DFT results

According to hybrid DFT (HSE06), Ca2LaAlN (P4/mmm, tetragonal) has a DOS within ~0.2 eV of EF of 0.675 states/eV per atom, a Voigt–Reuss–Hill shear modulus of 38.03 GPa, an E_VRH of 93.56 GPa, a C11 of 89.93 GPa, a C12 of 22.25 GPa and a C13 of 49.88 GPa.

At the PBEsol0 level, monoclinic ZrO2 (P21/c) shows a computed E_gap of 5.90 eV. In the lab, ZrO2 (P21/c) shows a band gap of 5.5 eV.

At the PET-OMAD-S (machine-learned potential) level, BaRh2Zn (R-3m) (remark: without LO-TO splitting) shows a top zone-centre optical mode of 237 cm⁻¹.

According to DFT (PBEsol), Y2InS (R-3m, rhombohedral) has a C33 of 110.7 GPa, a C44 of 55.52 GPa, an intraband plasma frequency ωp (isotropic average) of 3.718 eV, a basal-plane Drude plasma energy ħω_p of 3.981 eV, a c-axis unscreened plasma energy of 3.127 eV and a ρ × λ (directional average) of 19.02 10⁻¹⁶ Ω m².

At the HISS level, TaNb2Au6In3 (Cmmm, orthorhombic) shows a computed E_gap of 0.00 eV.

At the HSE06+D3(BJ) level, VMoSSe3 (P3m1, trigonal) shows a computed E_gap of 0.39 eV.

According to r²SCAN+D3(BJ), Rb2PN5 (Fmmm, orthorhombic) has a mean atomic volume of 19.5 Å³ per atom.

According to GAM, Cd4ZnS4Te (Imm2, orthorhombic) has an E_form of -0.50 eV/atom.

At the hybrid DFT (HSE06) level, Hf2VMoGa2 (P-4m2, tetragonal) shows a DOS within ~0.2 eV of EF of 0.461 states/eV per atom.

At the PET-OMat-S (machine-learned potential) level, InAl2N3 (P3m1, trigonal) (+2% uniaxial strain along [0001], other dimensions held) shows a ΔE vs. the undeformed cell of 5.474 meV atom⁻¹ and a uniaxial normal stress (compression negative) of 7.069 GPa.

According to EAM (force field), Ta7Pt (I4/mmm, tetragonal) (-1% uniaxial strain along [100]) (remark: without LO-TO splitting) has a top zone-centre optical mode of 160 cm⁻¹.

According to MACE-MPA-0 (machine-learned potential), IrCu2Ga (P4/mmm, tetragonal) (remark: without LO-TO splitting) has a top zone-centre optical mode of 202 cm⁻¹.

According to DFT (r2SCAN), ZrNi2Sn (Fm-3m, cubic) has a bulk resistivity at room temperature of 56.5 μΩ cm.

At the PBEsol+U+SOC level, Hg4SSe2Te (P-4m2, tetragonal) (on the lattice of Cd4SSe2Te) shows a softest optical mode frequency at q = 0 (negative if unstable) of 13.82 cm⁻¹.

At the DFT (PBEsol) level, InCuHfSe3 (Cmcm, orthorhombic) shows a bulk elastic modulus of 42 GPa.

According to DFT (r2SCAN), TaIr5 (C2/m) has an E_form of -0.39 eV/atom.

According to evGW0@r²SCAN, YBS3 (C2/m) has a computed E_gap of 2.82 eV.

According to hybrid DFT (HSE06), HgMg3S2Te2 (R3m, rhombohedral) has an E_form of -1.03 eV/atom.

According to hybrid DFT (HSE06), ZrSn2GeO8 (I-4) has a mean atomic volume of 10.8 Å³ per atom.

At the hybrid DFT (HSE06) level, Sn3Si5GeC3 (Cm, monoclinic) shows a computed smallest direct gap of 0.275 eV.

According to DFT (LDA), InGaP2 (P3m1, trigonal) has a mean atomic volume of 22.3 Å³ per atom.

According to r²SCAN+D3(BJ), Ba3Sc2WO9 (P-3m1, trigonal) has an E_form of -3.38 eV/atom.

At the HSE12s level, V3In (Pm-3n, cubic) shows a DOS within ~0.2 eV of EF of 0.332 states/eV per atom, a spin polarization near the Fermi level of 16.18 % and a largest atomic spin magnetic moment of 1.869 μ_B.

At the DFT (r2SCAN) level, RbCrSe2 (I-4m2, tetragonal) shows a bulk elastic modulus of 31 GPa.

At the hybrid DFT (HSE06) level, Ti4C2GeZn (P-6m2) shows a computed E_gap of 0.00 eV.

At the DFT (r2SCAN) level, half-Heusler TiPdSn shows a mean atomic volume of 19.6 Å³ per atom.

According to TM, Zr6AuGa (Pm-3, cubic) has a computed E_gap of 0.00 eV.

At the HSE03 level, KRb3Cl4F4 (Amm2, orthorhombic) shows a mean atomic volume of 25.1 Å³ per atom.

According to MACE-MPA-0 (machine-learned potential), MgCd2HgSSe3 (Pm, monoclinic) has a polycrystalline transverse sound velocity of 1.661 km s⁻¹ and a Debye temperature ΘD from the average sound velocity of 181.6 K.

According to SevenNet-0 (machine-learned potential), MoAl (Fd-3m, cubic) has a softest optical mode frequency at q = 0 (negative if unstable) of 56.68 cm⁻¹.

At the hybrid DFT (HSE06) level, Cs3Cu3As2 (R-3m) shows a computed E_gap of 2.06 eV.

According to DFT (LDA), La3FeBi (R3m, rhombohedral) (-1% biaxial strain in the (0001) plane) has a DOS within ~0.2 eV of EF of 0.848 states/eV per atom, a ΔE vs. the undeformed cell of 2.229 meV atom⁻¹ and a mean in-plane stress (negative in compression) of -1.276 GPa.